Simulation summary

Calculations on Nb$_{2}$CN (Imm2, #44) with r2SCAN yield a D$_{calc}$ of 7.984 g/cm^3, an average nearest-neighbour interatomic distance of 2.196 Å, a unit cell dimension a of 4.430 Å, a unit-cell parameter b of 4.435 Å and a cell length c of 17.94 Å.

Calculations on ordered Al$_{0.5}$In$_{1.5}$O$_{3}$ (R3, #146) with PBE yield a D$_{calc}$ of 6.485 g/cm^3, an average nearest-neighbour interatomic distance of 2.017 Å, a unit cell dimension a of 5.392 Å, a cell length c of 14.26 Å and a mean bond length between the Al site and its 6 nearest neighbours of 1.969 Å.

Measurements on ScYO3 (perovskite, Pnma) find a density of 4.931 g/cm³ (from unit-cell volume). With PBEsol, we obtain for ScYO$_{3}$ (R32, #155) a D$_{calc}$ of 4.686 g/cm^3, an average nearest-neighbour interatomic distance of 2.144 Å, a unit cell dimension a of 5.552 Å, a cell length c of 14.48 Å and a mean bond length between the Y site and its 6 nearest neighbours of 2.264 Å.

With PBEsol, we obtain for ordered BaHf$_{0.5}$Zr$_{0.5}$O$_{3}$ (P4/mmm, #123) a D$_{calc}$ of 7.312 g/cm^3, an average nearest-neighbour interatomic distance of 2.259 Å, a unit cell dimension a of 4.174 Å, a cell length c of 8.348 Å and a mean bond length between the Ba site and its 12 nearest neighbours of 2.951 Å.

Calculations on Ag$_{2}$ZnSiH$_{8}$ (P3m1, #156) with r2SCAN yield a D$_{calc}$ of 3.097 g/cm^3, an average nearest-neighbour interatomic distance of 1.601 Å, a unit cell dimension a of 4.699 Å, a cell length c of 8.894 Å and a mean bond length between the Si site and its 4 nearest neighbours of 1.496 Å.

With PBE, we obtain for GeTaCSn (P3m1, #156) a D$_{calc}$ of 8.552 g/cm^3, an average nearest-neighbour interatomic distance of 2.232 Å, a unit cell dimension a of 3.357 Å, a cell length c of 7.644 Å and a first-shell ⟨d⟩ at the Ta site of 2.035 Å.

Calculations on Ag$_{6}$CTe (P$\bar{6}$m2, #187) with PBE yield a D$_{calc}$ of 8.298 g/cm^3, an average nearest-neighbour interatomic distance of 2.486 Å, a unit cell dimension a of 4.654 Å, a cell length c of 8.395 Å and a mean bond length between the Te site and its 5 nearest neighbours of 2.755 Å.

Calculations on Ag$_{2}$Sb (P4/nmm, #129) with PBEsol yield a D$_{calc}$ of 9.242 g/cm^3, an average nearest-neighbour interatomic distance of 2.804 Å, a unit cell dimension a of 4.248 Å, a cell length c of 6.720 Å and a first-shell ⟨d⟩ at the Ag site of 2.928 Å.

Measurements on ZnO (P63mc) find a density of 5.606 g/cm³ (zincite) and a = 3.249, c = 5.207 Å (wurtzite, 298 K, natural zincite). Calculations on wurtzite ZnO (P6$_{3}$mc, #186) with PBEsol yield a D$_{calc}$ of 5.697 g/cm^3, an average nearest-neighbour interatomic distance of 1.973 Å, a unit cell dimension a of 3.238 Å, a cell length c of 5.226 Å and a mean bond length between the O site and its 4 nearest neighbours of 1.975 Å.

With PBE, we obtain for InBN$_{2}$ (P$\bar{4}$m2, #115) a D$_{calc}$ of 6.260 g/cm^3, an average nearest-neighbour interatomic distance of 1.792 Å, a unit cell dimension a of 2.946 Å, a cell length c of 4.697 Å and a mean bond length between the B site and its 4 nearest neighbours of 1.679 Å.

Calculations on Ga4P3As (Amm2) with PBEsol yield a D$_{calc}$ of 4.481 g/cm^3, an average nearest-neighbour interatomic distance of 2.364 Å, a unit cell dimension a of 3.885 Å, a unit-cell parameter b of 7.767 Å, a cell length c of 10.97 Å and a mean bond length between the Ga site and its 4 nearest neighbours of 2.378 Å.

With PBEsol, we obtain for ordered AlP$_{0.25}$As$_{0.25}$Sb$_{0.5}$ (P3m1, #156) a D$_{calc}$ of 3.749 g/cm^3, an average nearest-neighbour interatomic distance of 2.503 Å, a unit cell dimension a of 4.139 Å, a cell length c of 13.66 Å and a mean bond length between the Al site and its 4 nearest neighbours of 2.546 Å.

As measured, NaVSe2 (R-3m) has a density of 4.63 g/cm³ (type II, NaCrS2 type, 300 K, X-ray density, X-ray diffraction) and a = 3.735, c = 20.639 Å (type II, NaCrS2 type, 300 K, X-ray diffraction). Calculations on NaVSe$_{2}$ (R$\bar{3}$m, #166) with PBEsol yield a D$_{calc}$ of 4.754 g/cm^3, an average nearest-neighbour interatomic distance of 2.649 Å, a unit cell dimension a of 3.708 Å, a cell length c of 20.41 Å and a mean bond length between the V site and its 6 nearest neighbours of 2.553 Å.

Experimentally, unstrained ZnTe (zincblende, F-43m) has a density of 5.72 g/cm³ (300 K). Calculations on zincblende ZnTe (+2.4% biaxial strain in the (001) plane) with PBE yield a D$_{calc}$ of 5.316 g/cm^3, an average nearest-neighbour interatomic distance of 2.697 Å, a shortest Zn–neighbor distance in the first coordination shell of 2.697 Å, a maximum first-shell Zn–neighbour separation r$_{max}$ of 2.697 Å and a relative change in the (001) interplanar spacing of -2.598 %.

Calculations on LiBiSe$_{3}$ (R$\bar{3}$c, #167) with PBE yield a D$_{calc}$ of 5.817 g/cm^3, an average nearest-neighbour interatomic distance of 2.554 Å, a unit cell dimension a of 7.748 Å, a cell length c of 14.92 Å and a mean bond length between the Se site and its 3 nearest neighbours of 2.769 Å.

Calculations on Nb$_{2}$CoNi (Pmmm, #47) with PBE yield a D$_{calc}$ of 8.889 g/cm^3, an average nearest-neighbour interatomic distance of 2.690 Å, a unit cell dimension a of 2.774 Å, a unit-cell parameter b of 3.710 Å, a cell length c of 5.508 Å and a mean bond length between the Nb site and its 12 nearest neighbours of 2.718 Å.

Calculations on ordered Sn$_{0.5}$Ge$_{0.5}$Se$_{2}$ (P$\bar{4}$2$_{1}$m, #113) with PBEsol yield a D$_{calc}$ of 5.557 g/cm^3, an average nearest-neighbour interatomic distance of 2.558 Å, a unit cell dimension a of 6.243 Å, a cell length c of 7.776 Å and a mean bond length between the Se site and its 3 nearest neighbours of 2.631 Å.

With r2SCAN, we obtain for Ga$_{3}$As$_{2}$Sb (P3m1, #156) (remark: doubtful: two programs disagree under PBEsol) a D$_{calc}$ of 5.371 g/cm^3.

With PBEsol, we obtain for ZrRuB (P$\bar{6}$2m, #189) a D$_{calc}$ of 8.649 g/cm^3, an average nearest-neighbour interatomic distance of 2.404 Å, a unit cell dimension a of 6.507 Å, a cell length c of 3.190 Å and a mean bond length between the Zr site and its 11 nearest neighbours of 2.689 Å.

With PBEsol, we obtain for ordered Mg$_{0.75}$Zn$_{0.25}$Te (R$\bar{3}$m, #166) a D$_{calc}$ of 5.379 g/cm^3, an average nearest-neighbour interatomic distance of 2.910 Å, a unit cell dimension a of 4.128 Å, a cell length c of 40.71 Å and a mean bond length between the Te site and its 6 nearest neighbours of 2.926 Å.

Experiment gives BaCuTeF (P4/nmm) a = 4.43, c = 9.371 Å (cell quoted from ICSD entry 245624). With LDA, we obtain for BaCuTeF (P4/nmm) a D$_{calc}$ of 6.788 g/cm^3, an average nearest-neighbour interatomic distance of 2.606 Å, a unit cell dimension a of 4.320 Å, a cell length c of 9.108 Å and a mean bond length between the Te site and its 4 nearest neighbours of 2.617 Å.

Experiment gives NaCl (face-centred cubic, Fm-3m) a density of 2.16 g/cm³. With PBE, we obtain for NaCl (P6$_{3}$/mmc, #194) a D$_{calc}$ of 1.737 g/cm^3, an average nearest-neighbour interatomic distance of 2.758 Å, a unit cell dimension a of 4.778 Å, a cell length c of 5.654 Å and a mean bond length between the Na site and its 4 nearest neighbours of 2.775 Å.

Calculations on CuZn$_{5}$O$_{6}$ (P3m1, #156) with PBEsol yield a D$_{calc}$ of 5.766 g/cm^3, an average nearest-neighbour interatomic distance of 1.958 Å, a unit cell dimension a of 3.218 Å, a cell length c of 15.62 Å and a mean bond length between the Cu site and its 4 nearest neighbours of 1.957 Å.

With r2SCAN, we obtain for HfTa$_{2}$N$_{3}$ (P2/m, #10) a D$_{calc}$ of 14.75 g/cm^3, an average nearest-neighbour interatomic distance of 2.199 Å, a unit cell dimension a of 5.468 Å, a unit-cell parameter b of 3.133 Å, a cell length c of 7.657 Å and an angle between the a and c axes of the conventional cell of 90.23 °.

With PBEsol, we obtain for Ag$_{2}$MgGeS$_{4}$ (I$\bar{4}$, #82) a D$_{calc}$ of 4.194 g/cm^3, an average nearest-neighbour interatomic distance of 2.334 Å, a unit cell dimension a of 5.653 Å, a cell length c of 10.93 Å and a mean bond length between the Mg site and its 4 nearest neighbours of 2.443 Å.

In the lab, VAu4 (I4/m) shows a = 6.4, c = 3.98 Å (Ni4Mo type). Calculations on VAu$_{4}$ (I4/m, #87) with PBE (remark: not the ground state) yield a D$_{calc}$ of 16.22 g/cm^3, an average nearest-neighbour interatomic distance of 2.845 Å, a unit cell dimension a of 6.517 Å, a cell length c of 4.044 Å and a mean bond length between the V site and its 12 nearest neighbours of 2.882 Å.

Measurements on unstrained GaSb (zincblende, F-43m) find a density of 5.6 g/cm³ (300 K). With PBEsol, we obtain for cubic GaSb (+3% biaxial strain in the (001) plane) a D$_{calc}$ of 5.401 g/cm^3, an average nearest-neighbour interatomic distance of 2.676 Å, a shortest Ga–neighbor distance in the first coordination shell of 2.676 Å, a maximum first-shell Ga–neighbour separation r$_{max}$ of 2.676 Å and a relative change in the (001) interplanar spacing of -2.792 %.

Experiment gives CdS (F-43m) a density of 4.83 g/cm³ (cubic, 298 K) and a = 5.82 Å (zincblende, synthetic). Calculations on zincblende CdS (F$\bar{4}$3m, #216) with PBE yield a D$_{calc}$ of 4.588 g/cm^3, an average nearest-neighbour interatomic distance of 2.570 Å, a unit cell dimension a of 5.936 Å and a shortest interatomic distance involving Cd of 2.570 Å.

With PBEsol, we obtain for CoZnAsBr (R3m, #160) a D$_{calc}$ of 5.927 g/cm^3, an average nearest-neighbour interatomic distance of 2.313 Å, a unit cell dimension a of 3.503 Å, a cell length c of 22.08 Å and a mean bond length between the Co site and its 3 nearest neighbours of 2.242 Å.

With r2SCAN, we obtain for B6Al2P7As (P3m1) a D$_{calc}$ of 3.086 g/cm^3, an average nearest-neighbour interatomic distance of 2.034 Å, a unit cell dimension a of 3.337 Å, a cell length c of 22.91 Å and a mean bond length between the B site and its 4 nearest neighbours of 2.022 Å.

With PBEsol, we obtain for Li$_{6}$AsO$_{5}$Cl (F$\bar{4}$3m, #216) (+1.5% biaxial strain in the (001) plane) a D$_{calc}$ of 2.568 g/cm^3, an average nearest-neighbour interatomic distance of 1.935 Å, a shortest Li–neighbor distance in the first coordination shell of 1.946 Å, a maximum first-shell Li–neighbour separation r$_{max}$ of 1.976 Å and a relative change in the (001) interplanar spacing of -1.371 %.

With PBEsol, we obtain for MgSnN$_{2}$ (P3m1, #156) a D$_{calc}$ of 5.058 g/cm^3, an average nearest-neighbour interatomic distance of 2.046 Å, a unit cell dimension a of 3.420 Å, a cell length c of 5.543 Å and a mean bond length between the Sn site and its 4 nearest neighbours of 2.100 Å.